OFR2 predicts that InB2NAs2 (P3m1) has a mean density of states in a window of roughly ±0.4 eV centred on E_F of 0.184 states/eV per atom.

LDA gives S (P3221) (remark: doubtful: it relaxed to a cell whose proportions differ from the given one's by over 8%) a V/N of 21.3 Å³/atom. Measurements on S (Fddd) find a volume of 25.76 Å³/atom (298 K, diffraction).

r2SCAN gives beta-tridymite SiO2 (P63/mmc) (+3.6% shear strain between [1-100] and [0001]) (remark: doubtful) a hole conductivity effective mass (directional harmonic mean) of 1.472 m_0.

DD-RSH-CAM predicts that Ca4SrBaP2As2 (I4mm) has a computed energy band gap of 2.44 eV.

LDA gives TiNiGe4 (F222) a computed energy band gap of 0.00 eV.

BEEF-vdW gives Al11Ti5 (P4mm) (+2.4% uniaxial strain along [110]) a mean density of states in a window of roughly ±0.4 eV centred on E_F of 0.497 states/eV per atom, a strain energy of 5.261 meV per atom and a uniaxial tensile stress (negative in compression) of 4.532 GPa.

HSE06+D3 predicts that PdBaCl6 (R-3m) has a computed energy band gap of 1.94 eV.

r2SCAN0 predicts that ordered Sn0.5Ge0.5Te2 (P-42c) has a computed min. direct gap of 0.377 eV.

HSE06 gives orthorhombic-II HfO2 a V/N of 9.7 Å³/atom. As measured, HfO2 (P21/c) has a volume of 11.53 Å³/atom (diffraction).

vdW-DF2 gives Ba2LaNbO6 (C2/m) a formation enthalpy of -3.45 eV per atom.

MS0 gives BiHfCa2O6 (R3) (remark: doubtful: it includes the strain energy of another functional's geometry) a formation enthalpy of -2.71 eV per atom.

LAK gives Hg5BeTe6 (P3m1) (remark: doubtful: it includes the strain energy of another functional's geometry) a formation enthalpy of 0.00 eV per atom.

rSCAN gives SrNbS3 (Pm-3m) a mean density of states in a window of roughly ±0.2 eV centred on E_F of 0.274 states/eV per atom.

rev-vdW-DF2 gives Hf3Br2Cl4 (P3m1) (-1.5% biaxial strain in the (0001) plane) a hole conductivity effective mass (directional harmonic mean) of 0.542 m_0, a strain energy of 5.769 meV per atom and a mean in-plane stress σ_∥ (positive = tensile) of -2.659 GPa.

r2SCAN+D4 gives C6H10O3 (P32) a V/N of 8.4 Å³/atom. In the lab, it shows a volume of 8.81 Å³/atom (180 K, diffraction).

HSE06 predicts that SnTl2Cl6 (Fm-3m) has a computed energy band gap of 3.61 eV.

PBEsol gives WC (P63/mmc) a formation enthalpy of -0.03 eV per atom. As measured, WC (α, P-6m2) has a formation enthalpy of -9.67 kcal/mol (298.15 K).

r2SCAN+D3(BJ) gives TiHfS2Se2 (P2/m) a ⟨d_NN⟩ (Ti site, 6-fold coordination) of 2.524 Å.

r2SCAN predicts that MnPbC2O6 (R-3m) (remark: doubtful) has a hole conductivity effective mass (directional harmonic mean) of 1.665 m_0.

HSE06 gives GaAl5PN2Sb3 (Cm) a computed energy band gap of 0.00 eV.

PBEsol gives Hf2Se3 (C2/m) a computed energy band gap of 0.00 eV.

PBEsol gives WSnO4 (Pnna) (+1.5% shear strain between [001] and [100]) a hole conductivity effective mass (directional harmonic mean) of 1.373 m_0, a strain energy of 0.288 meV per atom and a shear stress component of 0.411 GPa.

HSE06 gives Zn4Rh8CdMgSi2 (I4/mmm) a computed energy band gap of 0.00 eV.

SevenNet-0 (machine-learned potential) gives CdAgPS4 (I-4) a formation enthalpy of -0.34 eV per atom.